Calculated properties

compound & space group & case & method & remark & result & experiment \\
\hline
θ-CuGa2 & - & neutral Ga monovacancy (V_Ga), 24-atom cell & DFT (r2SCAN) & - & D(E) averaged from about 0.4 eV below to about 0.4 eV above EF 0.295 states/eV per atom & - \\
Cd6Te5Se & Cm, monoclinic & - & HSE06@PBE & - & theoretical electronic band gap 1.29 eV & - \\
Hf2SnS6 & C2/m, monoclinic & - & optB88-vdW & - & atomic volume 22.9 A^3/atom & - \\
Ag3O4 (silver(II,III) oxide) & P2_1/c, monoclinic & - & DFT (PBEsol) & - & atomic volume 12.9 A^3/atom & volume = 12.84 Å³/atom (diffraction) \\
ScInAlN3 & P3m1, trigonal & neutral In monovacancy (V_In), 24-atom cell & DFT (PBEsol) & - & theoretical largest eigenvalue gap in the neighborhood of the Fermi level 1.761 eV; theoretical energy of the lowest unoccupied state relative to the highest occupied state 0.000 eV & - \\
wurtzite aluminum arsenide & P6_3mc, hexagonal & neutral H interstitial (H_i), 36-atom cell & DFT (r2SCAN) & doubtful & net spin magnetic moment per cell 0.368 μ_B; largest on-site spin moment 0.029 μ_B & - \\
Mg6ZnO7 & C2/m & - & hybrid DFT (HSE06) & - & theoretical largest eigenvalue gap in the neighborhood of the Fermi level 5.565 eV; theoretical energy of the lowest unoccupied state relative to the highest occupied state 5.565 eV & - \\
Co3Ag & Pm-3m, cubic & - & DFT (PBE) & - & magnetization M 1.31 μB/atom & - \\
Sb4SeTe5 & C2/m, monoclinic & 2D slab, 1 layer & DFT-LDA & - & ionisation energy 5.20 eV & - \\
MgCdIn4O8 & F-43m, cubic & - & DFT (PBEsol) & - & G_VRH 51.04 GPa; modulus of elasticity (Hill average) 136.6 GPa; maximum zone-centre vibrational frequency of the computational cell 605.7 1/cm; ΔH_mix relative to CdIn2O4 (Fd-3m) and MgIn2O4 (Fd-3m) 7.768 meV per atom; polycrystalline Poisson's ratio ν (Hill average) 0.338; longitudinal acoustic velocity (polycrystalline average) 5.696 km s⁻¹ & - \\
Cd3Zn3S5Se & P3m1 & neutral Cd vacancy (site 2 of 3), 36-atom cell, from the pure elements & PBE+D3 & doubtful: it includes the strain energy of another functional's geometry & defect formation enthalpy ΔHf 3.56 eV & - \\
KNaBiNbO6 & F-43m, cubic & - & DFT (PBEsol) & - & atomic volume 13.2 A^3/atom & - \\
Sr4AlGa3Si4H4 & P3m1, trigonal & - & PET-OMat-S (machine-learned potential) & - & formation energy from the elements -0.42 eV/atom & - \\
Ta2W4C3N3 & Cm, monoclinic & - & SCAN & - & theoretical electronic band gap 0.00 eV & - \\
TaNbN2 & Pmma, orthorhombic & neutral Nb monovacancy (V_Nb), 32-atom cell, from the pure elements & DFT (PBEsol) & - & defect formation enthalpy ΔHf 1.94 eV & - \\
BaMg4Si3 & P4/mmm, tetragonal & Si-site Ge (Ge_Si) (9-fold site), 16.7% Ge & DFT-LDA & - & D(E) averaged from about 0.4 eV below to about 0.4 eV above EF 0.190 states/eV per atom & - \\